DFT results

In experiments on MoS2 (P63/mmc), the highest zone-centre phonon is 470 cm⁻¹ (300 K, infrared reflectivity). With rVV10, we obtain for MoS2 (space group P-6m2, No. 187) (remark: without LO-TO splitting) a highest zone-center phonon frequency of 442 cm⁻¹.
Calculations on Sc3AgGa2 (space group P4/mmm) with HSEsol yield a volume of 19 Å³ per atom.
With LDA, we obtain for MgHgZn2S4 (space group P3m1, No. 156) a formation energy of -0.9 eV per atom.
With PBEsol, we obtain for Au2AgZn (space group P4/mmm) (at 6 GPa) a lowest optical phonon at the zone centre (negative if imaginary) of 75.33 cm⁻¹.
Calculations on AgZnGe (space group F-43m, No. 216) with SevenNet-l3i5 (machine-learned potential) yield an elastic constant C11 of 67.05 GPa, an elastic constant C12 of 75.46 GPa and an elastic constant C44 of -0.72 GPa.
Calculations on Cd4MgZnSe5Te (space group Cm, No. 8) with WC yield a calculated smallest direct gap of 0.591 eV.
With rev-vdW-DF2, we obtain for WPd3 (space group I4/mmm, No. 139) a volume of 15 Å³ per atom.
Calculations on CsNaPdH2 (space group I4mm, No. 107) (-1.5% biaxial strain parallel to (001)) with PBEsol yield a lowest optical phonon at the zone centre (negative if imaginary) of 21.85 cm⁻¹.
Calculations on ordered GeAs0.75P0.25 (space group I4mm, No. 107) with SevenNet-0 (machine-learned potential) yield a formation energy of 0.0 eV per atom.
With SCAN, we obtain for LaTiZnGe2 (space group I-4m2, No. 119) a density of states within about 0.2 eV of the Fermi level of 0.455 states/eV per atom, a spin polarisation near the Fermi level of 33.55 % and a largest spin moment on one atom of 0.325 μB.
Calculations on Ga3AlSb4 (space group P-43m) with r²SCAN yield a calculated band gap of 0.7 eV.
Calculations on Y2H2SOSe2 (space group Pm, No. 6) with r2SCAN+D3(BJ) (remark: doubtful: it includes the strain energy of another functional's geometry) yield a formation energy of -1.8 eV per atom.
Calculations on ordered In0.5Ga0.5N (space group P3m1, No. 156) (-3% axial strain in the [0001] direction) with r²SCAN yield an energy relative to the unstrained cell of 10.34 meV/atom and a uniaxial stress, positive in tension of -7.696 GPa.
Calculations on Ag2VPO6 (space group C2/m, No. 12) (+2% biaxial strain parallel to (010), zero out-of-plane strain) with AM05 yield a calculated smallest direct gap of 1.926 eV.
Calculations on Ti3Zn2Al (space group P4/mmm) with PBEsol yield a bulk modulus of 122 GPa.
With SevenNet-l3i5 (machine-learned potential), we obtain for Rb2TeCl6 (space group I4/m, No. 87) an elastic constant C44 of 1.73 GPa, a highest zone-centre vibration of the computed cell of 270.7 cm⁻¹, a Poisson's ratio (Hill average) of 0.363, a longitudinal speed of sound in a polycrystal of 2.023 km/s, a transverse speed of sound in a polycrystal of 0.939 km/s and an elastic Debye temperature of 98.16 K.
In the lab, unstrained SrCuO2 (Cmcm) shows a highest zone-centre phonon of 580 cm⁻¹ (single crystal, polarized far-infrared reflectivity fit). Calculations on SrCuO2 (space group Cmcm, No. 63) (-3% biaxial strain parallel to (010)) with PBEsol (remark: without LO-TO splitting) yield a highest zone-center phonon frequency of 643 cm⁻¹.
Calculations on Ba2LaNbO6 (space group R-3, No. 148) with HSE06 yield a lattice constant a of 6.137 Å, a lattice constant c of 14.77 Å, a density of 6.231 g/cm³ and a mean distance to the nearest neighbour of 2.176 Å.
With SevenNet-0 (machine-learned potential), we obtain for Hf3Si (space group I4/mmm, No. 139) a volume of 20 Å³ per atom.
Calculations on W2Al (space group P6_3/mmc, No. 194) with AM05 yield a density of states within about 0.2 eV of the Fermi level of 0.699 states/eV per atom.
Calculations on BiInO3 (space group R3c, No. 161) with PBEsol yield a calculated band gap of 3.0 eV.
With HSE06, we obtain for Cu2ZnGeTe3S (space group Cm, No. 8) (+2.4% axial strain in the [010] direction) a calculated smallest direct gap of 0.592 eV.
Calculations on TaReMoP3 (space group Cm, No. 8) with PET-MAD-S 1.6 (machine-learned potential) yield a volume of 15 Å³ per atom.
With SOGGA11, we obtain for In3Al3As2Sb4 (space group P3m1) a volume of 30 Å³ per atom.